Calculated properties

LiPdO6Cl [P312], Pd_i⁰, simulation box of 27 atoms; PBE0@PBE; calculated widest gap near the Fermi level: 2.334 eV; calculated gap between filled and empty levels: 2.334 eV
Nb2W2MoS10, Sb_S (site 4 of 5) in a sheet, 1 in every 20 substituted; DFT (r2SCAN); substitution energy: 2.58 eV
M'-yttrium tantalate, Ta_i⁰, simulation box of 24 atoms; DFT (r2SCAN); calculated widest gap near the Fermi level: 2.713 eV; calculated gap between filled and empty levels: 0.402 eV [measured: YTaO4 (P2/c): optical gap 5.1 eV (at an unstated temperature, from absorption and luminescence, on a powder)]
BiSbBr6 [C2], 2D form, 1 ML; PET-MAD-S 1.6+D3(BJ) (machine-learned potential); formation energy: -0.89 eV/atom
CdZn5O6 [P3m1]; DFT (PBE); lattice constant a: 3.324 Å; lattice constant c: 16.33 Å
Ge3SiO8 [C2], Va_Ge⁰ (site 2 of 2), 24 atoms per supercell, pure elements as reference; MACE-MPA-0 (machine-learned potential); formation energy: 9.07 eV
niobium phosphide(110) slab [I4_1md], 5.9 Å thick; DFT (PBEsol); work function: 3.87 eV
Si4Ge3C [P-43m], Mg_Si, 1 in every 16 substituted; GFN1-xTB (tight binding); density of states within about 0.4 eV of the Fermi level: 0.298 states/eV per atom